First-principles data

Within DFT-LDA, the (010) surface of TiPdSi2 in Pmc21 (4.8 Å film) is found to have an electron affinity of 4.6 eV.
Within GGA-PBE, the (111) δ-TiH₂ surface in Fm3̄m (d_slab = 10.2 Å) is found to have a surface energy of 1.3 J/m2.
TiTaNbC3 in I4mm was studied in r2SCAN+rVV10, where its density of states within about 0.4 eV of the Fermi level equals 0.313 states/eV per atom.
Within r²SCAN, Zr₂LaNaO₆ in I4̄2m (remark: doubtful) is found to have a mean distance to the nearest neighbour of 2.182 Å and a lattice constant c of 8.346 Å.
Within vdW-DF2, MoWSe₃Te in C2/m is found to have a hole mass (harmonic mean over directions) of 1.147 m_e.
Pt_Mn (site 1 of 2) in Mn₂BiSbO₆ in R3 (1 of 6 replaced) was studied in GGA-PBE, where its substitution energy equals 3.9 eV.
Within GGA-PBE, the (101̄0) delafossite ScCuO₂ surface in R3̄m (d_slab = 3.7 Å) is found to have a work function of 4.4 eV.
Within r2SCAN+rVV10, the (10-10) surface of wurtzite AlP in P63mc (13.4 Å film) is found to have a surface energy of 1.0 J/m2.
Within r²SCAN, w-BN in P63mc is found to have a volume of 6 Å³/atom. Experimentally, BN (F-43m) has a volume of 5.91 Å³/atom (diffraction).
A (112̄0) slab of AuPd (slab thickness ca. 8 Å, Miller indices {110} referred to the underlying cubic lattice) was studied in r²SCAN, where its density of states within about 0.2 eV of the Fermi level equals 0.928 states/eV per atom.
A (101̄0) slab of VSc₂N₃ (film thickness ~8 Å, {211}-oriented with respect to the parent cubic axes, In in place of the outermost Sc) was studied in r²SCAN, where its density of states within about 0.2 eV of the Fermi level equals 0.186 states/eV per atom, its spin polarisation near the Fermi level equals 28.43 % and its largest spin moment on one atom equals 1.124 μB.
Te_I in PbFCl-type BaFI (1 of 8 replaced) was studied in r2SCAN+D3(BJ)-ATM, where its net spin moment of the cell equals 1 μB and its largest spin moment on one atom equals 0.636 μB.
Within revPBE+D3(BJ), an isolated sheet of LiSbSe₂ in P4/nmm (2 monolayers) (remark: doubtful) is found to have a work function of 4.5 eV.
the (100) epsilon-InAu₃ surface (d_slab = 7.1 Å) was studied in GGA-PBE (remark: doubtful: it includes the strain energy of another functional's geometry), where its surface energy equals 0.5 J/m2.
the (010) Al₄Cu surface in Immm (d_slab = 7.7 Å) was studied in DFT-LDA (remark: doubtful), where its density of states within about 0.2 eV of the Fermi level equals 0.382 states/eV per atom.
LaFe2Ge2 in I4/mmm was studied in GGA-PBE, where its volume equals 17 Å³/atom.
Ga_Ge (site 1 of 3) in Ge₃Si₃N₈ in Cc (1 of 6 replaced) was studied in MACE-MPA-0 (machine-learned potential), where its substitution energy equals 0.1 eV.
Within revPBE, Sc substituting for Zr (next to 2 C and 4 N) in Zr2CN in P4/mmm (1 in 16) is found to have a density of states within about 0.4 eV of the Fermi level of 0.219 states/eV per atom.
An isolated sheet of SnGeSeTe in Pm (number of layers: 1) was studied in DFT-LDA (remark: doubtful), where its ionization energy equals 4.9 eV.
GaLiS₂ in R3m was studied in GGA-PBE, where its energy of formation equals -0.9 eV/atom.
The (100) surface of ZrO2 in P42/nmc (5.4 Å film) was studied in r²SCAN, where its electron affinity equals 2.1 eV. When ZrO2 (phase not stated) is measured, the electron affinity is 2.07 eV.
Within PBEsol+D3(BJ), the (0001) α-Ga₂O₃ surface in R3̄c (d_slab = 6.8 Å) is found to have an ionization energy of 7.3 eV.
Mg substituting for Bi (site 2 of 2) in a sheet of Bi2InSbS2Te4 (1 in 4) was studied in PET-OMat-S (machine-learned potential), where its substitution energy equals -1.0 eV.
Neutral Hᵢ in Ge₃N₄ in I4̄3d (28-atom supercell, Ge-rich conditions) was studied in GGA-PBEsol (remark: doubtful: it includes the strain energy of another functional's geometry), where its defect formation energy equals 1.1 eV.
Within GGA-PBEsol, WTeMoO₉ in P3m1 (remark: doubtful: the cell and its end members may not have kept one structure) is found to have an energy of mixing from W2MoO9 and Te2MoO9 in the P-3m1 structure of -25.46 meV/atom.
The (11-20) surface of HfTaC2 in R-3m (9.5 Å film) was studied in SevenNet-0 (machine-learned potential), where its surface energy equals 2.9 J/m2.
The (101) surface of BaCo2As2 in I4/mmm (7.3 Å film) was studied in GGA-PBEsol, where its mean distance to the nearest neighbour equals 2.450 Å, its distance between the film's outermost nuclei equals 6.231 Å and its shortest distance between two atoms equals 2.222 Å.
Within PET-OMat-S (machine-learned potential), Ti₂Hf₂CN₃ in R3m is found to have an energy of formation of -1.6 eV/atom.
Within r2SCAN+rVV10, InBr in Cmcm is found to have a calculated widest gap near the Fermi level of 1.042 eV and a calculated gap between filled and empty levels of 1.042 eV. In the lab, it shows a band gap of 2.13 eV (single crystal, 2 K, wavelength-modulated absorption).
InAu₂Sc in Fm3̄m was studied in PET-MAD-S 1.6 (machine-learned potential), where its energy of formation equals -0.7 eV/atom.
Within GGA-PBEsol, the (100) LaSbTe surface in P4/nmm (d_slab = 10.9 Å) is found to have a density of states within about 0.2 eV of the Fermi level of 0.447 states/eV per atom.
An isolated sheet of GaAlCl₆ in C2 (number of layers: 1) was studied in PBE+D3(BJ) (remark: doubtful), where its mean electron mass equals 1.35 m_e.